CaLaPS (R3m, rhombohedral) / TASK / calculated band gap: 1.80 eV
ordered Sc₀.₅In₀.₅N (R-3m, rhombohedral), biaxially strained by +2.4% in the (0001) plane, cell otherwise fixed / DD-RSH-CAM / calculated band gap: 2.74 eV
Ta₃V₂N₅ (P-6m2, hexagonal) / r²SCAN / calculated band gap: 0.00 eV
LaYSn₂ (P4/mmm, tetragonal), using the LaYAl₂ cell parameters / HSE / calculated band gap: 0.00 eV
3R-copper gallium oxide / r2SCANh / calculated band gap: 2.14 eV [expt.: band gap = 2.55 eV (powder, optical absorption)]
TiPt₂Se₅Te (Cm, monoclinic), at 1.5 GPa / DFT-LDA / calculated band gap: 0.00 eV
potassium aluminate (P-3m1, trigonal) / HSE / calculated band gap: 6.32 eV
MgCd2ZnO4 (Pm) / TPSS / calculated band gap: 0.61 eV
MnHfF₆ (R-3, rhombohedral) / HSE / calculated band gap: 5.94 eV
dimanganese boride (I4/mcm, tetragonal), using the Co₂B cell parameters / WC / calculated band gap: 0.00 eV [expt.: unstrained Mn2B (phase not stated): band gap = 0 eV (a metal, no gap)]
Al₃PSb₂ (I-4m2, tetragonal), -1.5% isotropic strain within the (001) plane / HSE / calculated band gap: 1.45 eV
Li₂Ca₂AsP (P-4m2, tetragonal) / HSE / calculated band gap: 2.43 eV
Sr₃SSe₂ (Immm, orthorhombic) / revM06 / calculated band gap: 4.58 eV
Na₂Mg₂PSb (P4mm, tetragonal) / GGA-PBEsol / calculated band gap: 0.79 eV
Si₃Al₅ (Cmmm, orthorhombic), using the Ga₃Al₅ cell parameters / HSE (remark: doubtful: it relaxed to a cell whose proportions differ from the given one's by over 8%) / calculated band gap: 0.00 eV
lead(II) oxide (Imm2, orthorhombic), +1.6% isotropic strain within the (001) plane / B1WC / calculated band gap: 2.05 eV [expt.: unstrained PbO (phase not stated): band gap = 2.8 eV]
HgZnSeS (Cc, monoclinic), +2.4% [010] uniaxial strain / r²SCAN / calculated band gap: 0.59 eV
ordered Ca₀.₅Sr₀.₅Au₂ (C2/m, monoclinic) / HSE / calculated band gap: 0.00 eV
TiRuGe (P-62m, hexagonal) / SOGGA / calculated band gap: 0.00 eV
Cd2PbZnSTe3 (Amm2) / DFT-LDA (remark: doubtful: the gap is so narrow that the bands may be crossed or inverted) / calculated band gap: 0.07 eV
Ti₃Pt (Pm-3n, cubic), -1% isotropic strain within the (111) plane / HSE / calculated band gap: 0.00 eV [expt.: unstrained Ti3Pt (A15, Pm-3n): band gap = 0 eV (a metal, no gap)]
PtZr₂S₃Se₃ (P3m1, trigonal) / HSE06+D3(BJ) / calculated band gap: 0.48 eV
Ag₂CdSnSe₃S (Pm, monoclinic) / HISS (remark: doubtful: this method may have relaxed the cell to another structure than the given one) / calculated band gap: 0.42 eV
Ir₆Zn₃ZrAl₂ (Immm, orthorhombic) / HSE / calculated band gap: 0.00 eV